Formula; Space group; System; Theory; Remark; Result; expt.
monoclinic MnFeGe2(0 0 1) slab; P2_1, No. 4; t_film = 4.7 Å; DFT (PBE); -; net magnetization 1.2 μB per atom; -
rhombohedral La2FeAlO6; R-3, No. 148; neutral Fe-on-La antisite, 40-atom host supercell, chemical potentials taken from the elemental phases; r²SCAN+rVV10; not the ground state; ΔEf 7.9 eV; -
TiMoN2; P-3m1; (10-10) surface, 7.4 Å film; PET-OMAD-S (machine-learned potential); -; γ_surf 2.0 J m⁻²; -
Sc3InN4; P4/mmm; (110) surface, 11.4 Å film; PET-OMAD-S (machine-learned potential); -; γ_surf 1.2 J m⁻²; -
monoclinic Fe2Ni3(1 0 0) slab; C2/m, No. 12; t_film = 7.1 Å; DFT (PBEsol); -; net magnetization 1.5 μB per atom; -
trigonal PbTiCl3I3; P3, No. 143; 2D form, 2 monolayers; DFT-LDA; -; calculated lowest direct bandgap 1.123 eV; -
Fe; Fm-3m; (110) surface, 8.4 Å film; DFT-LDA; doubtful; DOS near EF (about ±0.2 eV) 1.997 states/eV per atom; -
tetragonal ZrO2; P4_2/nmc, No. 137; -; MACE-MPA-0 (machine-learned potential); -; volume 12 Å³ per atom; volume 11.16 Å³/atom (diffraction)